PET-OMat-S+D3(BJ) (machine-learned potential) run on HfTeSe4 in C2/m, monoclinic, two-dimensional (2D) nanosheet, 3 layers finished: cleavage energy = 0.39 J m⁻²
GGA-PBEsol run on Ga2Se2Te in I41md, tetragonal, gallium-site indium, 1 in 12 finished: substitution energy E_sub = 0.19 eV
GGA-PBEsol run on SrCoNiP2 in I-4m2, tetragonal, (100) slab, 3.8 Å film finished: work function φ = 4.71 eV
GGA-PBEsol run on YH6Cu3O6Cl3 in P-3m1, trigonal, chlorine-site sulfur (14-fold site), 1 in 6 (remark: not the ground state) finished: total spin magnetic moment of the cell = 5 μB, largest on-site spin moment = 0.560 μB
GGA-PBEsol run on LiGeBiTe3 in P3m1, trigonal finished: elastic stiffness coefficient c13 = 24.29 GPa, elastic stiffness coefficient c33 = 55.64 GPa, elastic stiffness coefficient c44 = 23.93 GPa, Poisson's ratio νH in the Hill approximation = 0.249, polycrystalline longitudinal sound velocity = 3.211 km s⁻¹, transverse wave speed cT in a polycrystalline solid = 1.857 km s⁻¹
MACE-MPA-0 (machine-learned potential) run on Ag2CuSnSe4 in I-4, tetragonal finished: G_VRH = 11.15 GPa, Young's modulus (Voigt–Reuss–Hill average) = 30.91 GPa, elastic stiffness coefficient c11 = 53.90 GPa, elastic stiffness coefficient c12 = 43.41 GPa, elastic stiffness coefficient c13 = 40.37 GPa, elastic stiffness coefficient c33 = 51.81 GPa
GGA-PBEsol run on Hf5PtZn4 in P4/mmm finished: density of states N(E) averaged over approximately EF ± 0.2 eV = 0.538 states/eV per atom
GGA-PBEsol run on Y4ZnPdAu2Al8 in Cm, monoclinic finished: enthalpy of formation = -0.67 eV per atom
r²SCAN run on InAl3P2As2 in P3m1, trigonal, neutral phosphorus antisite on the aluminum site (next to 4 P), 32-atom cell, from the pure elements finished: defect formation energy = 3.12 eV
r²SCAN run on Pb2CdS2Se in P1, triclinic, selenium-site tellurium, 1 in 5 finished: calculated largest energy gap near the Fermi level = 1.104 eV, calculated E_LUMO − E_HOMO = 1.104 eV
HSE run on Ti2NbSi2 in P4/mbm finished: density of states N(E) averaged over approximately EF ± 0.4 eV = 0.372 states/eV per atom
SevenNet-l3i5 (machine-learned potential) run on Cd2HgS2Te in I-4m2, (100) surface, 6.5 Å film finished: γ_surf = 0.22 J m⁻²
BEEF-vdW run on TiWRu3Co3 in P4mm, tetragonal, titanium-site hafnium, 1 in 4 finished: density of states N(E) averaged over approximately EF ± 0.4 eV = 1.204 states/eV per atom
WC run on VPd12Ag3 in P4/mmm, neutral Ag vacancy (site 2 of 2), 32-atom cell, from the pure elements (remark: doubtful: it includes the strain energy of another functional's geometry) finished: defect formation energy = 1.75 eV
GGA-PBEsol run on RuCoAl in Cmcm, orthorhombic, (001) slab, 4.2 Å film finished: mean nearest-neighbour (NN) spacing = 2.429 Å, vertical distance between the film's topmost and bottommost nuclei = 2.511 Å, shortest nearest-neighbor distance = 2.294 Å
HSE12s run on tungsten dichloride dioxide in Cc, monoclinic finished: electron effective mass m* = 0.70 m_0
r²SCAN run on MoNiP in P-62m, hexagonal finished: average volume per atom = 12.1 Å3/atom; vs experiment: volume = 12.24 Å³/atom (diffraction)
r²SCAN run on Rb2TeO2F4 in I4/m, Cs substituting for Rb, 1 in 8 finished: substitution energy E_sub = -0.02 eV
PET-OMat-S (machine-learned potential) run on PtN2 in Pa-3, Na substituting for Pt, 1 in 8 finished: substitution energy E_sub = 1.21 eV
r²SCAN run on Sr3IrN3 in P63/m, hexagonal, neutral oxygen at an interstitial site, 28-atom cell finished: density of states N(E) averaged over approximately EF ± 0.4 eV = 0.563 states/eV per atom
LDA run on SrAg2Si2 in I4/mmm, tetragonal, neutral silver antisite on the silicon site, 25-atom cell finished: density of states N(E) averaged over approximately EF ± 0.4 eV = 0.326 states/eV per atom
GGA-PBEsol run on BaCa2Mg2Sn2 in R-3m, rhombohedral finished: average volume per atom = 30.1 Å3/atom
GGA-PBEsol run on ScHf6N8 in Fm-3m, neutral Hf vacancy, 30-atom cell finished: density of states N(E) averaged over approximately EF ± 0.4 eV = 0.106 states/eV per atom
r²SCAN+SOC run on BaSr3Pd in Pm-3m, cubic, barium-site cesium, 1 in 8 finished: density of states N(E) averaged over approximately EF ± 0.4 eV = 0.837 states/eV per atom